| Compound | Symmetry | System | Theory | Remark | Formation enthalpy [eV per atom] | expt. |
|---|---|---|---|---|---|---|
| TlCuTiN2 | P-4m2, #115 | - | DFT (PBE) | doubtful: it includes the strain energy of another functional's geometry | -0.29 | - |
| Co3Ni2Ge2Si3 | Cmmm, #65 | - | DFT-LDA | doubtful: it includes the strain energy of another functional's geometry | -0.38 | - |
| Sn5Ge7 | P3, #143 | - | DFT (PBEsol) | doubtful: it includes the strain energy of another functional's geometry | 0.07 | - |
| Li2Ag4CoO4 | P42/nmc, #137 | - | PBE+U | - | -0.84 | - |
| KPb2PCl2 | P-6m2 | - | DFT (PBE) | - | -0.94 | - |
| platinum silicide | P63mc, #186 | - | PET-OMat-S (machine-learned potential) | doubtful: it relaxed to a cell whose proportions differ from the given one's by over 8% | -0.40 | PtSi (Pnma): formation enthalpy -120 kJ/mol (298.15 K) |
| MgZnSe2 | Pmc21, #26 | - | DFT (PBE) | - | -0.97 | - |
| InGaAlSb3 | P3m1, #156 | - | r2SCAN meta-GGA | doubtful: it includes the strain energy of another functional's geometry | -0.22 | - |
| ferroelectric orthorhombic hafnium oxide | - | - | DFT (PBEsol) | - | -3.55 | HfO2 (monoclinic, P21/c): formation enthalpy -1144.7 kJ/mol, or -3.9547 eV/atom (298 K) |
| ScAlN2 | P3m1, #156 | - | DFT (PBEsol) | doubtful: it includes the strain energy of another functional's geometry | -1.51 | - |
| InGaMgO4 | R3m, #160 | - | SevenNet-0 (machine-learned potential) | - | -2.04 | - |
| H4FeMnO4 | P2/m, #10 | - | rVV10 | not the ground state | -1.08 | - |
| GaAlS3 | C2/m, #12 | - | PET-MAD-S 1.6 (machine-learned potential) | - | -1.03 | - |
| Sr2HfNbO6 | P4/mmm, #123 | - | LAK | doubtful: it includes the strain energy of another functional's geometry | -3.43 | - |
| InGaO3 | R-3, #148 | - | DFT (PBE) | - | -1.65 | - |
| hafnium silicate | C2/m, #12 | - | DFT (PBEsol) | - | -3.06 | HfSiO4 (I41/amd): formation enthalpy -2050 kJ/mol (powder, 298 K, drop solution calorimetry) |
| Sb2O2BrI | P4mm, #99 | - | PBE+D3 | - | -1.09 | - |
| Sc2In2AlN5 | C2/m | - | MACE-MPA-0+D3(BJ) (machine-learned potential) | - | -1.00 | - |
| IrPtCu | P3m1, #156 | - | DFT (PBEsol) | - | 0.05 | - |
| SnPtS4 | P3m1, #156 | - | r2SCAN+D3(BJ) | - | -0.55 | - |
| Co4GeSi3 | P21 | - | DFT (PBEsol) | - | -0.60 | - |
| kesterite CZTS | - | - | vdW-DF-cx | - | -0.60 | formation enthalpy -467.6 kJ/mol |
| Sc2GeSiO7 | C2/m, #12 | C2/m order with 0% unlike pairs | DFT-LDA | doubtful: it includes the strain energy of another functional's geometry | -3.17 | - |
| Sr2Hg4CdIn | R-3m, #166 | - | DFT (PBEsol) | - | -0.44 | - |